First-principles data

compound; symmetry; system; method; remark; result; lab value
GeHf2N4; Pm; -; PBE; -; formation energy from the elements -0.95 eV atom⁻¹; -
AlCu9PtIr; Imm2; (001) biaxial strain, ε = -4.5%; MACE-MPA-0 (machine-learned potential); -; "strain energy per atom 23.91 meV atom⁻¹; average of the two in-plane principal stresses (tension taken as positive) -7.949 GPa"; -
Hf2TaCN2; Pm; -; SCAN; -; average volume per atom 11.4 Å³/atom; -
Ga8TeSe7; P3m1; under uniaxial strain of +1.5% in the [11-20] direction, other dimensions fixed; PET-OMat-S+D3(BJ) (machine-learned potential); -; "strain energy per atom 1.488 meV atom⁻¹; uniaxial stress σ (positive in tension) 1.248 GPa"; -
NaBr; Pm-3m; constrained to the NaCl lattice; PW91; -; me* 0.27 m_0; -
BaCaIrO4; I4mm; on the lattice of BaSrIrO4; PBEsol; -; "avg. NN distance rNN 2.157 Å; ⟨d⟩ from the Ca site to its 9 NNs 2.650 Å"; -
Ge3SiO8; P2/m; (100) biaxial strain, ε = +1%; LDA; -; direction-averaged hole mass mh (harmonic mean) 1.291 m_0; -
TaLiS3; R3c; -; r2SCAN; doubtful; "ε∞ (isotropic average) 11.71; static refractive index n(0) averaged over directions 3.422"; -
rhombohedral graphite (C); -; R-3m starting geometry (form 1); r²SCAN+rVV10; -; "Voigt–Reuss–Hill shear modulus 122.6 GPa; VRH Young's modulus 295.3 GPa; C11 1110 GPa; C12 189.4 GPa; C13 -4.93 GPa; C33 45.25 GPa"; "C (Fd-3m): Young's modulus = 1140 GPa (single crystal, GHz ultrasonic interferometry); C (diamond, Fd-3m): shear modulus = 535 GPa"
Pb5SSe4; Immm; under uniaxial strain of +2.4% in the [001] direction; r2SCAN; -; average volume per atom 29.2 Å³/atom; -
NaP2BiSe6; P21; -1% biaxial strain in the (001) plane; revPBE+D3(BJ); -; direction-averaged hole mass mh (harmonic mean) 1.415 m_0; -
CuNdLaO4; I4mm; under uniaxial strain of -0.8% in the [110] direction; MACE-MPA-0 (machine-learned potential); -; average volume per atom 14.2 Å³/atom; -
B2 RuSi; -; under uniaxial strain of -4.5% in the [001] direction, other dimensions fixed; PBEsol; doubtful; electronic density of states near the Fermi level (within about 0.2 eV) 0.110 states/eV per atom; -
Al4GaIn3O12; R3; 5 GPa; PBE; -; direction-averaged hole mass mh (harmonic mean) 2.475 m_0; -
BiPtRhCd; F-43m; -; MACE-MPA-0 (machine-learned potential); without LO-TO splitting; highest optical phonon frequency at Γ 119 cm-1; -
AuCu3-type YSn3; Pm-3m; -; MACE-MPA-0 (machine-learned potential); -; average volume per atom 26.3 Å³/atom; -
ScGe2SbTe5; P3m1; -; LDA; -; average volume per atom 27.2 Å³/atom; -
ScLa3O6; P3m1; -; MACE-MPA-0 (machine-learned potential); without LO-TO splitting; highest optical phonon frequency at Γ 606 cm-1; -
BiOF; R-3m; (0001) biaxial strain, ε = -3.6%; PBEsol; -; "lowest Γ-point phonon frequency excluding acoustic modes (imaginary reported as negative) 71.39 cm-1; ε∞ (isotropic average) 4.766; static refractive index n(0) averaged over directions 2.183; signed birefringence (nε − nω) -0.174"; unstrained BiOF (zavaritskite, P4/nmm): refractive index = 2.213 (at 589 nm)
AlIn6Sb5As2; R3m; -; PET-OMat-S (machine-learned potential); -; formation energy from the elements -0.14 eV atom⁻¹; -
Ti2HfSr3O9; Cmmm; under biaxial strain of +2% in the (001) plane, other dimensions fixed; PBEsol; -; "avg. NN distance rNN 2.128 Å; shortest O–X distance (X in the first shell) 1.958 Å; maximum first-shell bond length around oxygen 2.086 Å"; -
NbBa2AlO6; P4/mmm; -; r2SCAN; -; calculated energy gap 0.71 eV; -
PbSiN2; P3m1; under biaxial strain of +1% in the (0001) plane, other dimensions fixed; PBE+rVV10L; doubtful; me* 0.59 m_0; -
CsMnV2O7; P2/c; -; PBE+U; -; maximum spin magnetic moment on a single atom 3.880 μB; -
cubic perovskite AlYO3; -; 2.5 GPa; LDA; -; calculated Eg (direct) 3.384 eV; -
orthorhombic PtSi; Pnma; -; r2SCAN; -; electronic density of states near the Fermi level (within about 0.2 eV) 0.220 states/eV per atom; -
rutile SnO2; P42/mnm; -; GW (G0W0 from PBE); -; calculated energy gap 2.73 eV; band gap = 3.6 eV (300 K, optical)
MnMoB2; I41md; -; PBE; -; net magnetization 0.45 μ_B/atom; -
SnFe3; Fm-3m; -; PET-OMat-S (machine-learned potential); -; bulk modulus B 99 GPa; -
Pb3NiP4; I-42m; -; LDA; -; electronic density of states near the Fermi level (within about 0.2 eV) 0.182 states/eV per atom; -
FeCdBaH6; F-43m; -; PBEsol; -; average volume per atom 10.6 Å³/atom; -
SbTaS4; P3m1; -; PBE+D3(BJ); -; formation energy from the elements -0.63 eV atom⁻¹; -